Within the study of adsorption in HSE06 (starting from r2SCAN's structures), a (110) slab of chalcopyrite silver indium telluride (slab: large) (remark: at this coverage) is found to have a HSE06 ΔE_ads(H) of 1.03 eV.
Within r2SCAN, triclinic BaGe7P10 in P1 is found to have a V/N of 22.2 Å³/atom.
Within r2SCAN+rVV10, AgSb3 in R-3m is found to have a V/N of 25.9 Å³/atom.
Within r2SCAN, interstitial H in Hf2GaC in P63/mmc is found to have a binding energy of a single interstitial H atom of 0.20 eV, a volume change on inserting one H atom of -0.1 Å3 and a total magnetic moment of the cell with one extra H atom relative to the pristine cell of 0.00 Bohr magnetons.
Within r2SCAN+rVV10, orthorhombic AlGa2Mg in Pnma is found to have a shear modulus μ of 27 GPa and an E of 72 GPa.
Vac_O⁰ in tetragonal GaFeMgO4 in P4122 was studied in r2SCAN+U, where its change in total supercell magnetisation on introducing a vacancy equals 0.00 Bohr magnetons.
Within r2SCAN+rVV10, Ag2BeSiS4 in I-4 is found to have a volumetric mass density of 4.19 g/cm³, a formation energy ΔEcp relative to the most competing phases of -4 meV atom⁻¹ and an energy of cohesion of 4.08 eV/atom.
Within r2SCAN+U, Y7AlCr8Te8O48 in P-1 is found to have a ΔEf of -2.35 eV/atom.
tetragonal Sr2TeF2 in I4/mmm was studied in an estimate of Ce³⁺'s light (PBEsol ΔSCF and a learned potential's force constants, scaled to measurement), where its estimated Ce³⁺ 5d→4f emission energy equals 2.86 eV.
cubic Pb2MgWO6 (lead magnesium tungstate) in Fm-3m was studied in HSE06, where its magnetic moment equals 0.00 μB/atom.
When RuAl (Pm-3m) is measured, the density is 7.87 g/cm³ (CsCl type (B2), theoretical density). B2 ruthenium aluminide was studied in r2SCAN, where its volumetric mass density equals 8.02 g/cm³, its formation energy ΔEcp relative to the most competing phases equals -74 meV atom⁻¹, its energy of cohesion equals 5.66 eV/atom and its DOS at the Fermi level equals 0.77 per eV per atom.
triclinic ReHf15O32 in P1 was studied in r2SCAN (remark: the magnetic order is undecided), where its magnetic moment equals 0.06 μB/atom.
Within r2SCAN, a neutral Ni vacancy in Fe3Ni4 in I4/mmm is found to have a change in total supercell magnetisation on introducing a vacancy of 0.04 Bohr magnetons.
triclinic WZr7Sr8O24 in P-1 was studied in r2SCAN0, where its volumetric mass density equals 5.84 g/cm³ and its formation energy ΔEcp relative to the most competing phases equals 23 meV atom⁻¹.
triclinic RuCd7Hg8Te8Se8 in P1 was studied in r2SCAN+rVV10, where its magnetic moment equals 0.00 μB/atom.
Within r2SCAN, against HSE06's band edges, Sn_Sb in triclinic NbSb3O8 in P1 is found to have a donor level below the CBM of 1.69 eV, an EA − EV of 1.51 eV and a trap depth of the deepest defect level, relative to the nearest band edge of 1.51 eV.